PBEsol predicts that SnSi3C [R3m] has a density of states within about 0.2 eV of the Fermi level of 0.186 states/eV per atom. PBEsol+DMFT predicts that a Fe_Si center (6-fold site) in Pt2Si3 [P6_3/mmc] (x_Fe = 16.7%) has a largest lasting moment of a d shell in the paramagnet of 2.501 μB and a largest instantaneous moment of a d shell of 2.725 μB. r²SCAN predicts that a neutral Te_Se center (next to 6 Sb) in ScSbSeTe2 [C2/m] (30-atom host supercell) has a density of states within about 0.4 eV of the Fermi level of 0.188 states/eV per atom. HSE12s gives a Li_Ag center in Sr7Ag3 [P6_3mc] (x_Li = 8.33%) a density of states within about 0.4 eV of the Fermi level of 0.781 states/eV per atom. LDA+U predicts that UOS [P4/nmm] has a largest spin moment on one atom of 1.674 μB. When it is measured, the ordered moment is 1.9 μB (for U, give or take 0.1, at liquid-helium temperature, by neutron diffraction). MACE-MPA-0 (machine-learned potential) gives a neutral V_O center in Cs3OsO4 [I4/mmm] (vs. pure elements, 32 atoms/cell) a formation energy of 2.69 eV. r²SCAN gives a neutral V_Ta center in Hf2Ta2C3N [Pmmm] (vs. pure elements, 32 atoms/cell) a formation energy of 3.76 eV. GFN1-xTB (tight binding) gives a neutral V_Se center (site 4 of 7) in NbW3Se7Te [P3m1] (48-atom host supercell) a density of states within about 0.4 eV of the Fermi level of 0.374 states/eV per atom. PBEsol predicts that Nb4W5 [I4/mmm] has a density of states within about 0.4 eV of the Fermi level of 0.611 states/eV per atom. PBEsol gives a nanosheet of InGaSeTe (remark: doubtful) an ionization energy of 5.21 eV. PET-OMat-S (machine-learned potential) predicts that Mn3C2 [R-3c] has a formation energy of -0.09 eV/atom. LDA gives Ta2VRu5 [Pbam] a density of states within about 0.4 eV of the Fermi level of 0.576 states/eV per atom. PBEsol predicts that the InSn2 (001) surface [I4/mmm] (film thickness 22.1 Å) has a surface energy of 0.48 J/m2. r²SCAN+SOC gives RuRhPt2Al4 [P4mm] a density of states within about 0.2 eV of the Fermi level of 0.262 states/eV per atom. PBEsol gives the LiEuO2 (100) surface [Pnma] (film thickness 11.3 Å) a computed band gap of 0.00 eV. r²SCAN+D4 gives the Cd2HgZn2Se5 (11-20) surface [R3m] (film thickness 4.2 Å) a computed band gap of 2.20 eV. PBEsol gives Sc substituting for Y in YNiIn [P31m] (1 in 9) a density of states within about 0.4 eV of the Fermi level of 0.706 states/eV per atom. HSE06 gives an Ag_Ru center in RuO2 [Pa-3] (site fraction 1/8) a substitution energy of 4.31 eV. r²SCAN+D3(BJ) predicts that a neutral Ti_Ga center in Ti3GaC [Cmmm] (vs. pure elements, 30 atoms/cell) has a formation energy of 1.32 eV. PBEsol predicts that Zn4In2AsPN8 [Pm] has a mean distance from P to its 4 nearest neighbours of 1.670 Å and a mean distance from As to its 4 nearest neighbours of 1.813 Å. PBEsol gives MgHfAs2 [R-3m] a bulk modulus of 85 GPa. PBEsol gives Co2Ni2IrAl5 [C2/m] a density of states within about 0.4 eV of the Fermi level of 0.490 states/eV per atom and an energy of mixing from Co2Ni3Al5 and Co2Ir3Al5 in the C2/m structure of 4.299 meV/atom. HISS predicts that the CaMg3 (10-11) surface [P6_3/mmc] (film thickness 7.9 Å) (remark: doubtful: it includes the strain energy of another functional's geometry) has a surface energy of 0.65 J/m2. PBEsol predicts that the Zr4IrGa (100) surface [I422] (film thickness 16.5 Å) has a density of states within about 0.2 eV of the Fermi level of 1.037 states/eV per atom. PBEsol gives a B_Al center (site 3 of 5) in InGa2Al5P8 [Pm] (site fraction 1/10) a computed widest gap near the Fermi level of 1.148 eV and a computed gap between filled and empty levels of 1.148 eV. r²SCAN gives a neutral Al-on-Mn antisite in MnFe2Al [F-43m] (32-atom cell) (remark: doubtful: the cell may not be fully relaxed) a net spin moment of the cell of 18.34 μB and a largest spin moment on one atom of 3.272 μB. PBEsol+D3(BJ) gives La substituting for Sr (next to 1 Br, 2 Cl and 3 P) in Sr4P2ClBr [P2/m] (1 in 16) a computed widest gap near the Fermi level of 1.208 eV and a computed gap between filled and empty levels of 0.000 eV. HSE06 predicts that a neutral Sc_Pt center in BaSc2Pt2 [I4/mmm] (vs. pure elements, 25 atoms/cell) (remark: doubtful: it includes the strain energy of another functional's geometry) has a formation energy of 4.33 eV. MACE-MPA-0 (machine-learned potential) predicts that Zr2Ni4InGa [P-3m1] has a lowest optical phonon at the zone centre (negative if imaginary) of 95.40 cm⁻¹. r²SCAN+rVV10 gives Mo4Cr [I4/m] a formation energy of 0.10 eV/atom. PET-OMat-S (machine-learned potential) gives a neutral V_Fe center (site 2 of 4) in Mo3RuFe8 [P3m1] (vs. pure elements, 36 atoms/cell) a formation energy of 1.74 eV. r²SCAN gives Fe4Pt3Pd2 [C2/m] a density of states within about 0.2 eV of the Fermi level of 0.646 states/eV per atom, a spin polarisation near the Fermi level of -63.45 % and a largest spin moment on one atom of 3.338 μB.